Simulation summary

crystal, space group, system, experiment, method, remark, magnetization M [Bohr magnetons per atom]
Fe2PtCo, I4/mmm, -, -, PBE, -, 1.79
FeCrSiGe, P21, -, -, r2SCAN, -, 0.85
VSe2, P-3m1, +4.5% shear strain between [11-20] and [1-100], -, PBE+D3(BJ), -, 0.00
Sr2FeTaO6, P4/mmm, +1% uniaxial deformation along [100], -, r2SCAN, -, 0.47
VOBr, -, atomically thin sheet, -, BLYP, -, 0.67
Fe3CoPdNi, P4mm, -, -, PBEsol, -, 1.80
CaGd3Si8, R32, -, -, PBE+U, -, 1.91
VO2(R), -, +1% uniaxial deformation along [001], -, r²SCAN+rVV10, -, 0.33
Sr2Fe2OS2F2, I4/mmm, spins alternating (101) planes, -, PBE, -, 0.00
Cu2CoSnSe4, Fmm2, -, -, HSEsol, -, 0.00
TiCo2Al, P4/mmm, -4.5% uniaxial deformation along [001], "unstrained TiCo2Al (L2_1, Fm-3m): saturation moment per atom 0.175 μB", LDA, -, 0.00
TiMoS2Te2, P-6m2, under biaxial strain of +0.75% in the (0001) plane, -, r²SCAN+rVV10, -, 0.04
ScMnGa3, P4/mmm, -, -, PBE, -, 0.16
Sr2TiMnO6, P4/mmm, "(001) biaxial strain, ε∥ = +1.6%, ε⊥ = 0", -, PBE, not the ground state, 0.30
InMnO3, P63/mmc, "(0001) biaxial strain, ε∥ = -2.4%, ε⊥ = 0", -, HSE06, not the ground state, 0.80
CrFePtNi, Pmm2, "+1.5% biaxial strain in the (100) plane, other dimensions held", -, PBEsol, -, 0.00
MnFe5Co, Cm, -, -, PBE, -, 2.13
La2Co2AlAs, P4mm, under biaxial strain of +1.5% in the (001) plane, -, PW91, -, 0.19
VMoSe3S, P3m1, -, -, PBEsol, -, 0.14
FeCoPdCu, Pmmm, -, -, PBEsol, -, 1.22
ScBi2FeO6, R3, +1.5% uniaxial deformation along [0001], -, optB88-vdW, not the ground state, 0.50
FeCo4, I4/mmm, +2% uniaxial deformation along [100], unstrained Fe0.2Co0.8 (alloy): saturation moment per atom 1.95 μB, PBE, -, 1.81
FeRhPtAl, Pmmm, "+3% [010] uniaxial strain, lateral dimensions fixed", -, PBEsol, -, 0.95
W2MoCo, Fm-3m, "+1.6% [111] uniaxial strain, lateral dimensions fixed", -, PBEsol, -, 0.37
FeCoPtNi, Pmmm, -, "Fe0.25Co0.25Ni0.25Pt0.25 (alloy, Fm-3m): saturation moment per atom 1.456 μB (50 K, isothermal magnetization curve)", rVV10, -, 1.38
Li3Ni3AgO8, R-3m, +2% biaxial strain in the (0001) plane, -, PBEsol, -, 0.20
CoCu3, R-3m, -, -, r2SCAN, -, 0.47
NiBr2, -, "sheet, +1% uniaxial strain in its plane, at right angles to a shortest lattice vector", -, PBE, -, 0.67
Li2MnCl4, Fmmm, "(001) biaxial strain, ε∥ = +3%, ε⊥ = 0", -, PBEsol, -, 0.00
LiFe2Ga3O8, Pmna, -, "Li0.5FeGa1.5O4 (alloy): saturation moment per atom 0.2 μB (78 K, quenched from 900 °C)", r2SCAN, -, 0.00
RhCo, P-6m2, -, -, PBE, -, 1.16
CdI2-type FeBr2, P-3m1, +1% uniaxial deformation along [11-20], "unstrained FeBr2 (P-3m1): saturation moment per atom 1.416 μB (in a saturating field, 4.2 K, magnetization above the metamagnetic transition at 3.15 T)", r2SCAN, -, 1.33